Simulation summary

With PBEsol, we obtain for BiNi [Fm-3m] a volume of 19.3 Å³/atom. With r2SCAN, we obtain for InAl2As3 [P3m1] a volume of 24.6 Å³/atom. Calculations on MnBaSb2 [I4/mmm] (+2.4% (100) biaxial strain) with CHGNet 0.3.0 (machine-learned potential) yield a volume of 31.4 Å³/atom. As measured, unstrained MnBaSb2 (I4/mmm) has a volume of 31.22 Å³/atom (diffraction). Calculations on SbInSe2Te [R3m] with PET-OMAD-S+D3(BJ) (machine-learned potential) yield a lowest optical phonon at the zone centre (negative if imaginary) of 53.64 cm⁻¹. Calculations on AlGaIn2N4 [P3m1] with PBE yield a mean electron mass of 0.09 m_e. Calculations on HfSi7C8 [P3m1] with SevenNet-l3i5 (machine-learned potential) yield a shear modulus (Hill average) of 84.15 GPa, a Young's modulus (Hill average) of 220.3 GPa, an elastic constant C11 of 350.9 GPa, an elastic constant C12 of 124.0 GPa, an elastic constant C13 of 91.16 GPa and an elastic constant C33 of 414.7 GPa. With PBEsol, we obtain for Ge3N2 [R3m] an energy of formation of 0.30 eV/atom. With PBE+D3(BJ), we obtain for SbBiSe2Te [R3m] an energy of formation of -0.28 eV/atom. With PET-OMAD-S+D3(BJ) (machine-learned potential), we obtain for zinc-blende ZnS (+2% (111) biaxial strain) a volume of 19.2 Å³/atom. Experiment gives unstrained ZnS (F-43m) a volume of 19.09 Å³/atom (diffraction). With PBEsol, we obtain for PdNiSi2 [Pmc21] (+1% biaxial strain in the (100) plane) a density of states within about 0.2 eV of the Fermi level of 0.291 states/eV per atom, an energy relative to the unstrained cell of 1.531 meV/atom and a mean in-plane stress, positive in tension of 1.777 GPa. Calculations on AlZn [Cmmm] with PBEsol yield a density of 4.817 g/cm³, a mean distance to the nearest neighbour of 2.639 Å, a lattice constant a of 2.639 Å, a lattice constant b of 5.039 Å, a lattice constant c of 4.788 Å and a mean distance from the Zn site to its 10 nearest neighbours of 2.759 Å. Calculations on NbTaLi2O6 [R-3] with r2SCAN (remark: without LO-TO splitting) yield a top optical phonon of 901 cm-1. With r2SCAN, we obtain for Zr2Mg3O7 [Cmc21] (remark: doubtful) a hole mass (harmonic mean over directions) of 2.691 m_e. With PBEsol, we obtain for CrZrN2 [P-6m2] (remark: not the ground state) a density of states within about 0.2 eV of the Fermi level of 0.575 states/eV per atom, a mean Fermi velocity of 3.562 10⁵ m/s, a spin polarisation near the Fermi level of 25.74 % and a largest spin moment on one atom of 2.547 μB. Calculations on Mo2SSe3 [Imm2] (+2% (010) biaxial strain) with rev-vdW-DF2 yield a mean electron mass of 0.66 m_e. With PET-OMAD-S (machine-learned potential), we obtain for PbGeSi14 [P-42m] a volume of 21.1 Å³/atom.